Calculations on rhombohedral ordered Ga0.5Al1.5O3 [R3, no. 146] with DFT-PBEsol (remark: without LO-TO splitting) yield a highest zone-center phonon frequency of 718 cm⁻¹. Calculations on TiSnS3Se [P3m1] (+2.4% biaxial strain in the (0001) plane) with r²SCAN+rVV10 (remark: without LO-TO splitting) yield a highest zone-center phonon frequency of 353 cm⁻¹. Calculations on rhombohedral CuAlC2O6 [R-3, no. 148] with MACE-MPA-0 (machine-learned potential) (remark: without LO-TO splitting) yield a highest zone-center phonon frequency of 1355 cm⁻¹. With DFT-PBEsol, we obtain for trigonal CsMgBiH6 [P3m1, no. 156] (remark: without LO-TO splitting) a highest zone-center phonon frequency of 1585 cm⁻¹. With SevenNet-l3i5 (machine-learned potential), we obtain for hexagonal Sr2Ni5Cd5 [P-6m2, no. 187] (remark: without LO-TO splitting) a highest zone-center phonon frequency of 300 cm⁻¹. Calculations on orthorhombic KLaSn2O6 [Pmm2, no. 25] with MACE-MPA-0 (machine-learned potential) (remark: without LO-TO splitting) yield a highest zone-center phonon frequency of 704 cm⁻¹. With DFT (r2SCAN), we obtain for orthorhombic MgAg2 [Immm, no. 71] (uniaxial strain ε = -0.75% along [001]) (remark: without LO-TO splitting) a highest zone-center phonon frequency of 221 cm⁻¹. With PET-OMat-S (machine-learned potential), we obtain for tetragonal PbFe2SnO6 [P4/mmm, no. 123] (remark: without LO-TO splitting) a highest zone-center phonon frequency of 567 cm⁻¹. Experiment gives unstrained KBH4 (Fm-3m) a highest zone-centre phonon of 2312 cm⁻¹ (powder, 295 K, Raman). Calculations on cubic KBH4 [F-43m] (+2% uniaxial strain along [110]) with DFT-PBE (remark: without LO-TO splitting) yield a highest zone-center phonon frequency of 2346 cm⁻¹. With DFT-PBEsol, we obtain for monoclinic CSi2N4 [P2_1/m, no. 11] (uniaxial strain ε = +2% along [010]) (remark: without LO-TO splitting) a highest zone-center phonon frequency of 1198 cm⁻¹. Calculations on tetragonal Hf2MoNb2N5 [I4mm, no. 107] with PET-OMAD-S (machine-learned potential) (remark: without LO-TO splitting) yield a highest zone-center phonon frequency of 608 cm⁻¹. With DFT-PBE, we obtain for tetragonal NbTeF2 [P4/mmm, no. 123] (remark: doubtful; without LO-TO splitting) a highest zone-center phonon frequency of 471 cm⁻¹. As measured, unstrained CuGaO2 (rhombohedral delafossite, R-3m) has a highest zone-centre phonon of 729 cm⁻¹ (Raman spectroscopy). Calculations on 2H-CuGaO2 [P6_3/mmc, no. 194] (biaxial ε_∥ = -0.8%, (0001) plane) with DFT-PBE (remark: without LO-TO splitting) yield a highest zone-center phonon frequency of 720 cm⁻¹. With rigid-ion Morse (force field), we obtain for orthorhombic SnGe2SiO8 [Imm2, no. 44] (remark: without LO-TO splitting) a highest zone-center phonon frequency of 998 cm⁻¹. With DFT (r2SCAN), we obtain for rhombohedral Ta2NbN3 [R32, no. 155] (remark: doubtful: differences from other cells or methods may come from unequal k-meshes, smearings or other settings; without LO-TO splitting) a highest zone-center phonon frequency of 589 cm⁻¹. Calculations on a sheet of MoSSe with Stillinger-Weber (force field) (remark: without LO-TO splitting) yield a highest zone-center phonon frequency of 489 cm⁻¹.